First-principles data

According to LDA, co-substituted layered hexagonal GaN (no buckling allowed) with Mg at a cation fraction of 2.08% and O at an anion fraction of 2.08% (stress-free, one quasi-random Ga47MgN47O cell) (remark: not checked against measurements) has a lattice constant a of 3.282 Å and a lattice constant c of 4.664 Å.
At the r2SCAN+rVV10 level, defective CaTiO3 in the perovskite structure with 1 Ca vacancy and 2 Ti-site Ta per 8 f.u. (lowest arrangement found, stress-free, space group P1, pseudocubic axes a ≤ b ≤ c) (remark: not checked against measurements) shows a lattice constant a of 3.820 Å, a lattice constant b of 3.820 Å, a lattice constant c of 3.847 Å, a volume per formula unit of 56.12 Å³, a mean bond angle at the anions that join octahedra of 154.1 degrees and a largest deviation of a cell angle from 90° of 1.1 degrees.
In the lab, LaIrSi3 (I4mm) shows a = 4.278, c = 9.831 Å (BaNiSn3-type tetragonal, 300 K, powder neutron diffraction). At the r2SCAN level, the lanthanum iridium silicide LaIrSi3 [I4mm] shows a lattice constant a of 4.287 Å and a lattice constant c of 9.874 Å.
According to r2SCAN+rVV10, Ba-doped polar orthorhombic ZrO2 (Pca2₁) with Ba on 3.12% of cation sites and charge-compensating vacancies on 1.56% of O sites ((001) film at +2% biaxial strain, one quasi-random Zr31BaO63 cell) (remark: not checked against measurements) has a lattice constant a of 5.397 Å, a lattice constant b of 5.164 Å and a lattice constant c of 5.052 Å.
According to r2SCAN+rVV10, B1-phase AlN with Y occupying 41.7% of cation sites (stress-free, one quasi-random Al28Y20N48 cell) (remark: not checked against measurements) has a lattice constant a of 4.537 Å.
As measured, Fe (Im-3m) has a = 2.932 Å (bcc, high-temperature, above 1394 C). According to RPBE, iron (Fe) [Im-3m] (ferromagnetic) has a lattice constant a of 2.862 Å.
According to r2SCAN+rVV10, sphalerite-structure AlN:(Zn,Si) with 16.7 at.% Zn and 16.7 at.% Si relative to all cations (stress-free, one quasi-random Al32Zn8Si8N48 cell) (remark: not checked against measurements) has a lattice constant a of 4.361 Å.
According to HSE06, polar orthorhombic HfO2 (space group Pca2_1) with 12.5% of the cations replaced by Lu and 12.5% by Ta (stress-free, one quasi-random Hf24Lu4Ta4O64 cell) (remark: not checked against measurements) has a lattice constant a of 5.253 Å, a lattice constant b of 5.042 Å and a lattice constant c of 5.073 Å.